Q: What does vdW-DF-cx give for the FePtNi$_2$(110) surface (Pmmm) (slab thickness = 6.2 Å)?
A: The computed bandgap energy is 0.0 eV.

Q: What does WC give for Cd2SeTe (P3m1) (remark: doubtful: the gap is so narrow that the bands may be crossed or inverted)?
A: The computed bandgap energy is 0.0 eV.

Q: What does HSE06@PBE give for a free-standing 2D crystal of SnO (stannous oxide) (Pmn2$_1$) (4 monolayers)?
A: The computed bandgap energy is 2.3 eV.
As measured, SnO (P4/nmm) has an optical gap of 4.2 eV (nanostructure, 1 layer, electron energy-loss onset).

Q: What does HSE give for WZ aluminum arsenide?
A: The computed bandgap energy is 2.4 eV.
Measurements on AlAs (F-43m) find a band gap of 2.17 eV (300 K, indirect).

Q: What does HSE06@PBE give for a free-standing 2D crystal of SnGeSSe$_3$ (Cm) (4 monolayers)?
A: The computed bandgap energy is 0.7 eV.

Q: What does GGA-PBEsol give for In3Sn (Fm-3m)?
A: The computed bandgap energy is 0.0 eV.
Experimentally, In3Sn (I4/mmm) has a band gap of 0 eV (a metal, no gap).

Q: What does GGA-PBEsol give for Al$_3$InSb$_3$As (R3m)?
A: The computed bandgap energy is 0.5 eV.

Q: What does HSE give for NbS$_2$Br$_2$ (C2/m)?
A: The computed bandgap energy is 2.3 eV.